Calculated properties

Within DFT (PBE), hcp Fe in P63/mmc (remark: doubtful) is found to have a density of states N(E) averaged over approximately EF ± 0.2 eV of 1.279 states/eV per atom and a Fermi-surface average of vF of 3.515 10⁵ m/s. FeSbCl in #31 (cell parameters taken from FeBiCl) was studied in DFT (PBEsol), where its density of states N(E) averaged over approximately EF ± 0.2 eV equals 0.867 states/eV per atom, its spin polarisation of the electronic states near the Fermi level equals -48.76 % and its maximum atom-resolved spin moment equals 2.523 μ_B. WMo2 in Fmmm (+0.75% biaxial strain in the (001) plane) was studied in PW91, where its density of states N(E) averaged over approximately EF ± 0.2 eV equals 0.561 states/eV per atom and its Fermi-surface average of vF equals 7.443 10⁵ m/s. Within SCAN, PdNiSi2 in Pmn21 is found to have a density of states N(E) averaged over approximately EF ± 0.2 eV of 0.276 states/eV per atom. MgAl2O4 (magnesium aluminium oxide) in #139 was studied in DFT (PBEsol), where its density of states N(E) averaged over approximately EF ± 0.2 eV equals 0.073 states/eV per atom. awaruite (Ni3Fe) was studied in revPBE, where its density of states N(E) averaged over approximately EF ± 0.2 eV equals 0.732 states/eV per atom, its spin polarisation of the electronic states near the Fermi level equals -58.87 % and its maximum atom-resolved spin moment equals 2.921 μ_B. As measured, it has an ordered moment of 2.97 μB (for Fe, neutron diffraction). Within DFT (PBE), beta-dimolybdenum nitride is found to have a density of states N(E) averaged over approximately EF ± 0.2 eV of 0.706 states/eV per atom. TiNbRu2 in P4/mmm was studied in DFT (PBE), where its density of states N(E) averaged over approximately EF ± 0.2 eV equals 0.797 states/eV per atom, its Fermi-surface average of vF equals 3.377 10⁵ m/s, its VRH shear modulus G equals 85.25 GPa, its Young's modulus E in the Hill approximation equals 227.2 GPa, its elastic tensor component C11 equals 354.1 GPa and its elastic tensor component C12 equals 147.0 GPa.